First-principles data

r²SCAN predicts that tetragonal Ni3Pt12Co [P4/mmm] has a net magnetization of 0.45 μB per atom.

PBEsol+SOC gives rhombohedral Mn2Ag2NiO6 [R3] a net magnetization of 0.18 μB per atom.

HSE gives PdFeCl4 [I-4] (spins parallel) a net magnetization of 0.67 μB per atom.

LDA predicts that CoGeO3 [R32] has a net magnetization of 0.60 μB per atom.

BEEF-vdW predicts that hexagonal FeGaCu2O4 [P-6m2] has a net magnetization of 0.59 μB per atom.

vdW-DF2 gives tetragonal Pt7Co [I4/mmm] a net magnetization of 0.40 μB per atom.

r²SCAN predicts that rhombohedral AlTi3Mn2S8 [R-3m] has a net magnetization of 0.50 μB per atom.

LDA gives orthorhombic Co3Cr [Pmmn] (in the CrRu3 lattice) (remark: doubtful) a net magnetization of 0.33 μB per atom.

BEEF-vdW gives tetragonal MnBa2SeO6 [P4/mmm] (remark: not the ground state) a net magnetization of 0.32 μB per atom.

GGA-PBEsol predicts that tetragonal Co3Fe [P4/mmm] has a net magnetization of 1.95 μB per atom.

GGA-PBEsol gives O3-type FeNaO2 (remark: not the ground state; doubtful: the run may have ended in a false, metastable or unconverged electronic or spin state) a net magnetization of 1.18 μB per atom. Experiment gives it a saturation moment per atom of 1.25 μB (in a saturating field, pulsed-field magnetization to 25 T).

HSE predicts that monoclinic Pt6Rh2CoSc3 [C2/m] has a net magnetization of 0.28 μB per atom.

r²SCAN predicts that tetragonal Cu5NiPt4 [P4/mmm] (in the Pt4AuCu5 lattice) has a net magnetization of 0.08 μB per atom.

HISS predicts that rhombohedral FeLa2LiO6 [R-3] (-1.5% strain applied along the [0001] axis) (remark: not the ground state) has a net magnetization of 0.30 μB per atom.

mTASK predicts that tetragonal Cu2Ni9Fe [P4/mmm] (+2.4% strain applied along the [001] axis) has a net magnetization of 0.78 μB per atom.

WC predicts that cubic Al2Ho [Fd-3m] (remark: not the ground state) has a net magnetization of 1.20 μB per atom. In the lab, it shows a saturation moment per atom of 3.05 μB.

r2SCAN+D3(BJ) predicts that trigonal Pt3TiSe6Te2 [P3m1] has a net magnetization of 0.01 μB per atom.

TASK gives rhombohedral VBiF6 [R-3] (in the BiCrF6 lattice) a net magnetization of 0.25 μB per atom.

vdW-DF2 gives hexagonal Co6NiGe [P-6m2] (-0.75% equibiaxial strain in (0001)) a net magnetization of 1.16 μB per atom.

HSE predicts that hexagonal PuF3 [P63/mmc] (+1.6% strain applied along the [11-20] axis) has a net magnetization of 1.25 μB per atom.

GGA-PBEsol predicts that cubic NiV4InSe8 [F-43m] has a net magnetization of 0.36 μB per atom.

GGA-PBEsol predicts that cubic FeCaSrRaO6 [F-43m] has a net magnetization of 0.40 μB per atom.

rev-vdW-DF2 gives triclinic FeTeCl7 [P1] (at a pressure of 8 GPa) a net magnetization of 0.56 μB per atom.

GGA-PBEsol gives monoclinic NiPdMn [C2/m] (at a pressure of 2.5 GPa) a net magnetization of 1.47 μB per atom.

r2SCAN0 predicts that trigonal CrLiSe2 [P-3m1] has a net magnetization of 0.75 μB per atom.

MS-B86bl gives cubic Fe2MnSi [Fm-3m] (under biaxial strain of +3% in the (001) plane, other dimensions fixed) a net magnetization of 0.75 μB per atom. When unstrained Fe2MnSi (L2_1, Fm-3m) is measured, the saturation moment per atom is 0.583 μB.

GGA-PBEsol predicts that rhombohedral VCr2CdO6 [R3] (+3% strain applied along the [11-20] axis) has a net magnetization of 0.70 μB per atom.

PBE+U predicts that hexagonal Zn6Eu2Ge3 [P-62m] has a net magnetization of 1.29 μB per atom.

r²SCAN predicts that tetragonal Fe3N2 [I4/mmm] has a net magnetization of 1.51 μB per atom.

LDA gives hcp Gd a net magnetization of 7.39 μB per atom. In the lab, it shows a saturation moment per atom of 7.63 μB (0 K).

GGA-PBEsol predicts that monoclinic CoTa6C3S6 [C2/m] has a net magnetization of 0.07 μB per atom.

LDA (VWN) gives Fe2PtPd4Ni5 [Pm] (+2.25% biaxial strain in the (001) plane) a net magnetization of 0.89 μB per atom.